DFT results

[HSE12s] HfZrBiSb (P-3m1), (11-20) surface, 10.3 Å film (remark: doubtful: it includes the strain energy of another functional's geometry): surface energy σ = 1.2 J/m²
[r2SCAN+rVV10] Zr3S2Se4, neutral V_Se defect (site 2 of 2) in a sheet, relative to the pure elements, supercell of 27 atoms (remark: doubtful): defect formation energy = 3.2 eV
[DFT-PBEsol] Ni2AgAl3 (P4/mmm): ΔH_f = -0.5 eV atom⁻¹
[vdW-DF2] V-Mo-Fe compound V5MoFe4 (P4/mmm), (110)-oriented surface, 4.1 Å slab (remark: doubtful): magnetization M = 0.1 μ_B/atom
[DFT-HSE06] Sn5Se6 (C2/m) (remark: doubtful: it includes the strain energy of another functional's geometry): ΔH_f = -0.4 eV atom⁻¹
[DFT-HSE06] Ga4N2PAs (Cm), (010)-oriented surface, 3.5 Å slab: calculated smallest valence-to-conduction band gap at the same k-point = 3.190 eV
[DFT-r2SCAN] Mg3PtPd (Cmcm), (001) surface, 9.1 Å film: surface energy σ = 1.1 J/m²
[DFT-r2SCAN] U-Pd-In compound UPdIn (P-62m): D(E) averaged from about 0.4 eV below to about 0.4 eV above E_F = 1.095 states/eV per atom, degree of spin polarisation around E_F = 48.39 %, max. atomic spin moment m_s = 2.451 Bohr magnetons [measured: ordered moment = 1.5 μB (for U)]
[DFT-r2SCAN] Ca3CrN3 (calcium chromium nitride) (Cmcm), (001)-oriented surface, 10.0 Å slab: valence band maximum below the vacuum level = 3.2 eV
[DFT-HSE06] Lu-Au-In compound Lu2Au2In (P4/mbm): D(E) averaged from about 0.4 eV below to about 0.4 eV above E_F = 0.473 states/eV per atom
[DFT-PBEsol] SnGe11Si2 (Cm), neutral V_Si defect (site 1 of 2), relative to the pure elements, supercell of 42 atoms (remark: doubtful): defect formation energy = 2.2 eV
[r2SCAN+D3(BJ)] SrO2 (strontium oxide) (Cmcm), La_Sr defect, on 1 of 12 sublattice sites: M_tot per cell = 1 Bohr magnetons, max. atomic spin moment m_s = 0.492 Bohr magnetons
[SOGGA] Sc5TiIn6 (Immm): D(E) averaged from about 0.4 eV below to about 0.4 eV above E_F = 0.836 states/eV per atom, degree of spin polarisation around E_F = 0.59 %, max. atomic spin moment m_s = 1.006 Bohr magnetons
[GAM] Rb3K2CuAs2 (rubidium potassium copper arsenide) (R-3m): modulus of rigidity (Hill average) = 6.34 GPa, E_VRH = 16.47 GPa, elastic stiffness c11 = 25.38 GPa, elastic stiffness c12 = 10.12 GPa, elastic stiffness c13 = 5.41 GPa, elastic stiffness c33 = 30.43 GPa
[HSEsol] BaIrO3 (barium iridium oxide) (P6_3mc), (10-10)-oriented surface, 14.8 Å slab: work function = 3.5 eV
[SevenNet-l3i5 (machine-learned potential)] cubic Laves phase NbCo2, Lu_Nb defect, on 1 of 8 sublattice sites: energy of substitution = -0.3 eV